First-principles data

hybrid DFT (HSE06) predicts that AcAg2BS4 [I222] (-1.2% uniaxial strain along [100]) (remark: doubtful) has an E_strained − E_unstrained of 0.731 meV/atom and a uniaxial stress (tension positive) of -0.987 GPa.
hybrid DFT (HSE06) gives PbPd2Mn [No. 225] (-1.2% (001) biaxial strain) a V/N of 17.4 A^3/atom.
hybrid DFT (HSE06) gives In3GaP3As [Cm] (+2.4% biaxial strain in the (001) plane) (remark: without LO-TO splitting) a highest phonon wavenumber at q = 0 (without LO–TO splitting) of 335 cm⁻¹.
r2SCAN+D3(BJ) gives W2Mo2Se7S [No. 8] (uniaxially strained by -1.5% along [001]) a maximum first-shell W–neighbour separation r_max of 2.526 angstrom and a mean strain normal to the load axis of 0.292 %.
DFT-PBEsol predicts that Y2ZnGeN4 [I-4] has a lowest optical-branch frequency at the BZ center (negative for an imaginary mode) of 148.1 cm⁻¹, an average electronic part of the relative permittivity of 6.788, an orientationally averaged refractive index in the long-wavelength limit of 2.605 and a n_e − n_o of -0.015.
hybrid DFT (HSE06) gives TlY2RbSe4 [No. 187] a theoretical energy gap of 2.46 eV.
BEEF-vdW predicts that Ag2Au2SnPbO4 [C2] has an enthalpy of formation of -0.62 eV/atom.
hybrid DFT (HSE06) gives AlInPSb [No. 160] (remark: doubtful: it includes the strain energy of another functional's geometry) an enthalpy of formation of -0.25 eV/atom.
DFT (r2SCAN) predicts that PbK2Se2O8 [No. 166] (-1.6% (11-20) biaxial strain) has a V/N of 15.0 A^3/atom.
PET-OMAD-S (machine-learned potential) predicts that PtMoZr2 [No. 225] (remark: without LO-TO splitting) has a highest phonon wavenumber at q = 0 (without LO–TO splitting) of 201 cm⁻¹.
DFT (r2SCAN) gives Al2Ga4Sb3As3 [No. 115] an enthalpy of formation of -0.34 eV/atom.
Measurements on V2Zr (Laves phase, Fd-3m) find an electron–phonon coupling constant of 0.88. DFT (r2SCAN) predicts that V2Zr [No. 139] has a phonon resistivity ρ_ph perpendicular to c at T = 300 K of 58.37 micro-ohm cm, a phonon resistivity ρ_ph parallel to c at T = 300 K of 80.36 micro-ohm cm, a dimensionless electron–phonon coupling λ_el-ph of 1.082 and an electron mean free path λ (300 K) of 1.800 nm.
hybrid DFT (HSE06) predicts that AuKCsP [No. 11] has a V/N of 32.3 A^3/atom.
DFT-PBEsol gives Mg3CaSe4 [No. 8] (uniaxially strained by -1.2% along [010]) (remark: without LO-TO splitting) a highest phonon wavenumber at q = 0 (without LO–TO splitting) of 301 cm⁻¹.
hybrid DFT (HSE06) gives Au2CuAsS4 [No. 121] an enthalpy of formation of -0.02 eV/atom.
DFT (r2SCAN) gives CoPdCu2N [P4/mmm] (-3% biaxial strain in the (001) plane) a lattice parameter a of 3.795 angstrom, a lattice constant c of 3.805 angstrom, a D_calc of 9.285 g/cm3, a mean NN distance of 2.056 angstrom, a minimum distance from N to its nearest neighbors of 1.898 angstrom and a maximum first-shell N–neighbour separation r_max of 1.902 angstrom.
PET-OMat-S (machine-learned potential) gives Cd2Hg2S3Se [No. 156] a Voigt–Reuss–Hill shear modulus of 15.75 GPa, a modulus of elasticity (Hill average) of 42.68 GPa, an elastic tensor component C11 of 70.61 GPa, an elastic tensor component C12 of 41.00 GPa, an elastic tensor component C13 of 34.33 GPa and an elastic tensor component C33 of 80.37 GPa.
r2SCAN+rVV10 gives Al4Co5Ge [No. 123] (uniaxially strained by +1% along [001]) a density of states within about 0.2 eV of the Fermi energy of 0.350 states/eV per atom, a spin polarisation of the electronic states near the Fermi level of 54.20 % and a highest spin magnetic moment among all atomic sites of 0.781 μ_B.
DFT (LDA) gives V3HfN4 [No. 25] (fixed HfNb3N4 cell) a density of states within about 0.2 eV of the Fermi energy of 0.643 states/eV per atom and a highest spin magnetic moment among all atomic sites of 0.000 μ_B.
PET-MAD-S 1.6 (machine-learned potential) gives wurtzite indium(III) nitride [No. 186] (uniaxial [11-20] strain of -2.4%, laterally clamped) an E_strained − E_unstrained of 6.276 meV/atom and a uniaxial stress (tension positive) of -5.505 GPa.
DFT (LDA) predicts that Ga2At3 [No. 141] (-0.75% (110) biaxial strain) has a V/N of 34.4 A^3/atom.
DFT (r2SCAN) gives DyRh2PtB [P4/mmm] a net magnetization of 0.99 μ_B/atom.
DFT-PBEsol predicts that ZnCa [No. 221] has an electron-phonon resistivity at 300 K of 14.7 micro-ohm cm.
LDA (VWN) predicts that ordered RuAl0.5Ga0.5 [No. 123] has a density of states within about 0.2 eV of the Fermi energy of 0.823 states/eV per atom and a mean Fermi speed of 4.737 10⁵ m/s.
PET-OMAD-S (machine-learned potential) predicts that ordered Cd0.8Zn0.2Te [No. 119] has a Voigt–Reuss–Hill shear modulus of 15.08 GPa, a modulus of elasticity (Hill average) of 40.33 GPa, an elastic tensor component C11 of 64.93 GPa, an elastic tensor component C12 of 22.40 GPa, an elastic tensor component C13 of 35.99 GPa and an elastic tensor component C33 of 53.81 GPa.
WC gives CuV3 [No. 65] (under an applied pressure of 10 GPa) a theoretical energy gap of 0.00 eV.
DFT-PBEsol gives rock-salt barium monoxide (-1.2% (001) biaxial strain) an E_strained − E_unstrained of 2.911 meV/atom and an avg. in-plane stress (+ = tension) of -1.937 GPa.
DFT-PBEsol gives ordered MgS0.5Te0.5 [No. 156] (+1.5% (0001) biaxial strain) an E_strained − E_unstrained of 2.595 meV/atom and an avg. in-plane stress (+ = tension) of 0.996 GPa.
DFT (LDA) gives ZnPtSr2 [No. 160] an enthalpy of formation of -0.54 eV/atom.
LAK gives RbLiTl2BrCl3 [Pm] (remark: doubtful: it includes the strain energy of another functional's geometry) an enthalpy of formation of -1.69 eV/atom.
Measurements on unstrained CuCrO2 (R-3m) find an ordered moment of 2.8 μB (single crystal, for Cr, 5 K, neutron diffraction). optPBE-vdW gives CuCrO2 (cuprous chromite) [No. 63] (uniaxial [100] strain of +3%, laterally clamped) a highest spin magnetic moment among all atomic sites of 2.758 μ_B, an E_strained − E_unstrained of 6.727 meV/atom and a uniaxial stress (tension positive) of 6.683 GPa.
DFT (r2SCAN) gives Sn2Al3RhY3 [No. 189] an electron-phonon resistivity at 300 K of 35.0 micro-ohm cm.